Computed values

| crystal | space group | functional | formation energy from the elements [eV/atom] | experiment |
|---|---|---|---|---|
| Hg3AsS4Cl | P63mc, hexagonal | vdW-DF3-opt2 | -0.28 | - |
| NbBr5 | P-1, triclinic | optB86b-vdW | -0.88 | NbBr5 (monoclinic): formation enthalpy = -556 kJ/mol (298 K) |
| EuIr2Si2 | I4/mmm, tetragonal | BEEF-vdW | -0.92 | - |
| CsCl-type FeAl | - | DFT-PBE | -0.32 | formation enthalpy = -50 kJ/mol (thermochemical measurement) |
| rutile GeO2 | - | revPBE | -1.40 | formation enthalpy = -580 kJ/mol (α, tetragonal) |
| rock salt SnTe | Fm-3m, cubic | HSE06, corrected for spin-orbit coupling | -0.26 | formation enthalpy = -0.314 eV per atom (give or take 0.043, at 298 K, by mass spectrometry of the vapour) |
| Ag5IO6 | R-3c | revTPSS | -0.12 | - |
| γ-InSe | R3m | MACE-MPA-0 (a learned potential that was trained on PBE), at its own relaxed structure and not DFT's | -0.54 | formation enthalpy = -118 kJ/mol (rhombohedral, 298 K) |
| B3 BeS | - | DFT-r2SCAN | -1.22 | formation enthalpy = -233 kJ/mol (298 K, thermochemical tables) |
| SrIn2As2 | P63/mmc, hexagonal | optB86b-vdW | -0.64 | - |
| marcasite-type CrSb2 | - | PBE0 | -0.12 | - |
| Sm2Mn3Sb4S12 | C2/m, monoclinic | vdW-DF-cx | -0.85 | - |